First-principles data

When MgAg2SnSe4 (No. 82) is calculated with RS-DDH, the theoretical band gap is 1.28 eV.

We ran HSE06+D3(BJ) on 1T-titanium diselenide and found that its theoretical band gap is 0.00 eV. In the lab, it shows a band gap of 0.07 eV.

We ran r²SCAN50 on rock-salt ZnO (Fm-3m) (+1% uniaxial strain along [001]) and found that its theoretical band gap is 6.58 eV. In experiments on unstrained ZnO (wurtzite, P63mc), the band gap is 3.37 eV.

When K2N2F (No. 12) is calculated with HSE06, the theoretical band gap is 0.00 eV.

We ran r2SCAN on Co4Ni2AlIn5 (I4/mmm) and found that its theoretical band gap is 0.00 eV.

We ran HSE06 on RbNCO (R3m) and found that its theoretical band gap is 5.63 eV.

When AlInGa2S4Se2 (P1) (+2.4% uniaxial strain along [010], other dimensions held) is calculated with HSE06, the theoretical band gap is 1.65 eV.

When Sc4In3N7 (R3m) is calculated with HSE06, the theoretical band gap is 1.85 eV.